Simulation summary

Within PBE, Al3GaN4 (P3m1) is found to have a volume of 10.9 Å³/atom.
Within PBEsol, a film with its surfaces parallel to the (001) planes of NiHf (ca. 8 Å thick, outermost hafnium exchanged for titanium) is found to have a density of states within about 0.2 eV of the Fermi level of 1.074 states/eV per atom.
A sheet of Bi5SbTe9 (Cm) (1 layer) was studied in PBE+D3(BJ), where its cleavage energy equals 0.44 J/m2.
The (010) surface of alpha-V2O5 (Pmmn) (17.5 Å film) was studied in revTPSS, where its computed band gap equals 1.07 eV. When bulk V2O5 (Pmmn) is measured, the optical gap is 2.31 eV (powder, diffuse reflectance).
ScZrBC2 (Cmcm) was studied in PBEsol, where its formation energy equals -0.68 eV/atom.
Within r²SCAN, Sn2Ge3Si3 (P3m1) is found to have a formation energy of 0.11 eV/atom.
Within PBEsol, Ba2TeSe (P4/mmm) is found to have a density of 5.138 g/cm³, a mean distance to the nearest neighbour of 3.387 Å, a mean distance from Te to its 6 nearest neighbours of 3.388 Å and a mean distance from Se to its 6 nearest neighbours of 3.388 Å.
Within PBE, the (110) surface of PtPdZn2 (Pmmm) (6.6 Å film) is found to have a work function of 4.87 eV.
Within PBE, the Cu5W(10-10) surface (P6_322) (11.6 Å thin film) is found to have a work function of 4.17 eV.
Pd2GeSi (Pmc2_1) was studied in PBE, where its lowest optical phonon at the zone centre (negative if imaginary) equals 84.74 cm⁻¹.
Within PBE, Zn3CdSSeTe2 (Pmm2) is found to have a density of 5.176 g/cm³, a mean distance to the nearest neighbour of 2.520 Å, a lattice constant a of 4.264 Å, a lattice constant b of 8.461 Å, a lattice constant c of 6.001 Å and a mean distance from Cd to its 4 nearest neighbours of 2.698 Å.
the PtIrSi2(010) surface (Pmc2_1) (6.1 Å thin film) was studied in LDA (remark: doubtful: it includes the strain energy of another functional's geometry), where its surface energy equals 2.58 J/m2.
Within PBEsol, a film with its surfaces parallel to the (001) planes of Al3Y2As2 (approximately 14 Å thick, indexed in the ordered unit cell, with Bi on the outermost As sites) is found to have a work function of 3.86 eV.
Within PBEsol, wulfenite (lead(II) molybdate) is found to have a volume of 14.7 Å³/atom. Measurements on PbMoO4 (I41/a) find a volume of 14.90 Å³/atom (diffraction).
Zn2CdS3 (I-4m2) was studied in PBE, where its lattice constant a equals 3.941 Å, its lattice constant c equals 16.95 Å, its density equals 4.282 g/cm³, its mean distance to the nearest neighbour equals 2.397 Å and its shortest distance between two atoms equals 2.368 Å.
A neutral O interstitial in Zr4Ru2N (Fd-3m) (28-atom cell) was studied in LAK, where its computed gap between filled and empty levels equals 0.000 eV.
The (11-20) surface of CoAl (R-3m) (5.4 Å film) was studied in PBEsol, where its work function equals 4.21 eV.
the Sn2Ni3Sb2(001) surface (C2/m) (10.2 Å thin film) was studied in PW91, where its density of states within about 0.2 eV of the Fermi level equals 0.559 states/eV per atom.
Within PBEsol, the GeSiN2O(001) surface (P2_1) (4.8 Å thin film) is found to have an ionization energy of 6.57 eV.
Within LDA, the Sc2S2Se(100) surface (I-4m2) (3.8 Å thin film) is found to have a surface energy of 0.65 J/m2.
V_Se (q = 0) (4-fold site) in Ta4GaSe8 (F-43m) (26-atom simulation cell) was studied in LAK (remark: doubtful), where its density of states within about 0.4 eV of the Fermi level equals 0.297 states/eV per atom.
Within PBE, the γ-iron disilicide(111) surface (15.6 Å thin film) is found to have a mean distance to the nearest neighbour of 2.309 Å, a distance between the film's outermost nuclei of 13.57 Å and a shortest distance between two atoms of 2.276 Å.
Within WC, the (100) surface of dicobalt carbide (Co2C) (Pnnm) (10.8 Å thin film) is found to have a density of states within about 0.2 eV of the Fermi level of 0.940 states/eV per atom, a spin polarisation near the Fermi level of -38.69 % and a largest spin moment on one atom of 0.920 μB.
Hf2MgO5 (Cmcm) was studied in PBE, where its formation energy equals -3.35 eV/atom.
Within PBEsol, the GeSiO4(010) surface (P2_1/c) (6.6 Å thin film) is found to have an ionization energy of 8.48 eV.
Within PBE+D3(BJ), a 2D sheet of Ga2SeS (P3m1) (4 ML) is found to have a mean electron effective mass of 0.18 m_e.
Within SCAN, the (110) surface of fluorite-type SrCl2 (Fm-3m) (22.0 Å film) is found to have an ionization energy of 6.47 eV.
The (100) surface of stishovite (SiO2) (P42/mnm) (14.8 Å film) was studied in PBE, where its mean distance to the nearest neighbour equals 1.757 Å, its distance between the film's outermost nuclei equals 14.51 Å and its shortest distance between two atoms equals 1.700 Å.
Within r²SCAN, SnPt2S2Se4 (C2) is found to have a computed smallest direct gap of 0.956 eV.
the NiAs-type PbPt(11-20) surface (6.5 Å thin film) was studied in PBEsol, where its density of states within about 0.4 eV of the Fermi level equals 0.518 states/eV per atom.
the SnNi(110) surface (Pnma) (9.6 Å thin film) was studied in PBEsol, where its mean distance to the nearest neighbour equals 2.506 Å, its distance between the film's outermost nuclei equals 9.003 Å and its shortest distance between two atoms equals 2.439 Å.
Within r2SCAN+rVV10, the chalcopyrite SnBeAs2(110) surface (4.0 Å thin film) (remark: doubtful: it includes the strain energy of another functional's geometry) is found to have a surface energy of 0.80 J/m2.